Simulation summary

## LuSi2 (P6/mmm), neutral Lu vacancy, 36-atom cell, Si-rich
MACE-MPA-0 (machine-learned potential) results
formation enthalpy: 1.40 eV

## hexagonal Rb3Sb (P63/mmc), Ge substituting for Sb, 1 in 6
DFT-HSE06 results
maximum site-projected spin moment: 0.243 μ_B

## MgZnO2 (P3m1, no. 156), (11-20) slab, film 9.9 angstroms in thickness
PBEsol+D3 results
remark: doubtful: it includes the strain energy of another functional's geometry
surface energy γ: 1.62 J m-2

## CuAlSSe (Cm), neutral Se-on-S antisite, under -2.25% of biaxial strain in the (11-20) plane (on the ordered crystal's own axes), 36-atom cell
DFT-PBE results
average outward relaxation of the first-neighbor shell around the defect: 0.110 Å
largest host-atom relaxation distance: 0.135 Å

## Co2B (I4/mcm), (101) surface, 6.5 Å film
DFT (LDA) results
workfunction: 4.74 eV

## SrMgO2 (Pnma, no. 62)
PBE0@PBE results
calculated band gap: 5.51 eV

## VMn (Pm-3m)
LDA (VWN) results
density of states within about 0.2 eV of the Fermi energy: 0.359 states/eV per atom
avg. Fermi velocity v_F: 5.300 10⁵ m/s

## PbTa2SiC2Ge2 (P2, no. 3)
PET-MAD-S 1.6 (machine-learned potential) results
bulk modulus K: 96 GPa

## SnO2, (100) film, ~7 Å thick, outermost O replaced by Se
DFT-PBE results
workfunction: 4.81 eV

## HfTiO4 (I41/a)
DFT-PBE results
formation enthalpy: -3.29 eV atom⁻¹
measured: HfTiO4 (orthorhombic alpha-PbO2 type, disordered, Pbcn): formation enthalpy = -2034 kJ/mol (powder, 298 K, oxide-melt solution calorimetry with tabulated oxide enthalpies)

## Ag2TaNbO6 (R3)
HSE06@PBE results
calculated band gap: 3.71 eV

## MoTe2, sheet
HSEsol results
calculated band gap: 1.70 eV